First-principles data

Crystal & Space group & System & expt. & Theory & Remark & Result \\
\hline
cubic Se3Y2 & Ia-3 & - & - & MACE-MPA-0 (machine-learned potential) & - & volume 29.5 Å³ per atom \\
orthorhombic Br6FeNaRb2 & Immm & ↑↑↓ spin order & - & hybrid DFT (HSE06) & - & calculated band gap 2.43 eV \\
trigonal ordered Cr3Sn0.5Si0.5 & P3 & - & - & DFT-PBEsol & - & density of states within about 0.4 eV of the Fermi level 0.812 states/eV per atom; energy relative to the Pm-3 order -15.83 meV/atom \\
rhombohedral O6RhRuSr2 & R-3 & - & - & CHGNet 0.3.0 (machine-learned potential) & - & lowest optical phonon at the zone centre (negative if imaginary) 74.02 cm⁻¹ \\
tetragonal Cd2SiTe4 & I-42m & - & - & BLYP & doubtful: it includes the strain energy of another functional's geometry & formation energy -0.28 eV per atom \\
Hf2PtS6 & P-3m1 & - & - & r²SCAN+D3(BJ) & - & calculated band gap 1.03 eV \\
hexagonal Co7V & P-6m2 & - & - & SevenNet-l3i5 (machine-learned potential) & - & shear modulus (Hill average) 70.02 GPa; Young's modulus (Hill average) 183.5 GPa; elastic constant C11 256.5 GPa; elastic constant C12 133.5 GPa; elastic constant C13 86.69 GPa; elastic constant C33 327.1 GPa \\
orthorhombic Cd4Pt & Ccce & - & - & SevenNet-l3i5 (machine-learned potential) & doubtful & lowest optical phonon at the zone centre (negative if imaginary) 11.44 cm⁻¹ \\
tetragonal GeLi2Se4Sr & I-42m & - & - & DFT-PBEsol & - & volume 23.6 Å³ per atom \\
tetragonal Au4Ba2GaZn3 & P-4m2 & - & - & DFT-PBEsol & - & volume 22.0 Å³ per atom \\
Lu2GeSe & R-3m & - & - & hybrid DFT (HSE06) & without LO-TO splitting & highest zone-center phonon 203 cm⁻¹ \\
triclinic Cd2Hg4S3Se3 & P1 & +2% biaxial strain in (010), no Poisson relaxation & - & DFT (r2SCAN) & - & calculated band gap 0.00 eV \\
hexagonal CoHf6Te2 & P-62m & - & - & WC & doubtful: it includes the strain energy of another functional's geometry & formation energy -0.51 eV per atom \\
tetragonal Al2CoNi & P4/mmm & - & - & RPA@PBEsol & doubtful: it includes the strain energy of another functional's geometry & formation energy -0.53 eV per atom \\
monoclinic BaO3Ru & P21/m & same cell size and shape as SrRuO3 & - & DFT (r2SCAN) & - & bulk modulus 198 GPa \\
hexagonal IrPbZr & P-62m & - & - & PET-MAD-S 1.6 (machine-learned potential) & - & lowest optical phonon at the zone centre (negative if imaginary) 14.62 cm⁻¹ \\
tetragonal AlLa2O6Sc & I4/m & - & - & DFT (r2SCAN) & - & volume 12.0 Å³ per atom \\
Cd2Sn2Se3Te & P4mm & on the lattice of Pb2Sn2Se3Te & - & hybrid DFT (HSE06) & - & density of states within about 0.2 eV of the Fermi level 0.057 states/eV per atom \\
Ga2Al2As3Sb & R3m & - & - & PET-MAD-S 1.6 (machine-learned potential) & - & volume 24.4 Å³ per atom \\
orthorhombic B4CoFe4Pd3 & Amm2 & - & - & DFT-PBEsol & - & density of states within about 0.4 eV of the Fermi level 0.681 states/eV per atom; spin polarisation near the Fermi level -34.84 %; largest spin moment on one atom 2.457 μB \\
hexagonal C2GaMo4Ni & P-6m2 & - & - & DFT-PBEsol & - & formation energy -0.06 eV per atom \\
tetragonal Se4V5 & I4/m & at 8 GPa & - & DFT (r2SCAN) & - & volume 15.0 Å³ per atom \\
Pt3Ni3Mg2 & Pmmm & - & - & optB86b-vdW+SOC & - & density of states within about 0.2 eV of the Fermi level 1.017 states/eV per atom; largest spin moment on one atom 0.467 μB; largest orbital moment on one atom, in size 0.054 μB \\
AlB2-type VB2 & P6/mmm & -2.4% biaxial strain in the (0001) plane, other dimensions held & - & DFT (LDA) & - & density of states within about 0.2 eV of the Fermi level 0.376 states/eV per atom; mean Fermi velocity 5.266 10⁵ m/s; energy relative to the unstrained cell 24.44 meV/atom; mean in-plane stress, positive in tension -23.14 GPa \\
PdPt & Cmmm & - & - & DFT-PBEsol & doubtful: the cells may differ in a second way, such as a distortion that only some of them made, so their differences needn't come from the stated change & density of states within about 0.2 eV of the Fermi level 1.275 states/eV per atom \\
K2TaNbO6 & Fm-3m & - & - & DFT (r2SCAN) & without LO-TO splitting & highest zone-center phonon 911 cm⁻¹ \\
rhombohedral Ta7V & R-3m & - & - & DFT-PBEsol & - & density of states within about 0.2 eV of the Fermi level 1.376 states/eV per atom \\
rhombohedral Cu2Mg4Pd & R-3m & - & - & MACE-MPA-0 (machine-learned potential) & - & formation energy -0.25 eV per atom \\
Cr2Au5Si & Pbam & - & - & hybrid DFT (HSE06) & not the ground state & magnetic moment 1.01 μB per atom \\
B2 HfRu & Pm-3m & +1.5% uniaxial deformation along [111] & unstrained HfRu (Pm-3m): volume = 16.90 Å³/atom (diffraction) & DFT-PBEsol & - & volume 16.5 Å³ per atom \\
tetragonal MgPd2SrZn & I-4m2 & - & - & DFT (LDA) & - & volume 19.6 Å³ per atom \\
monoclinic FeSe2Tl & C2/m & -1% uniaxial deformation along [010] & - & DFT (r2SCAN) & not the ground state; doubtful & longest distance from Tl to its first shell of neighbours 3.432 Å; mean transverse strain 0.319 % \\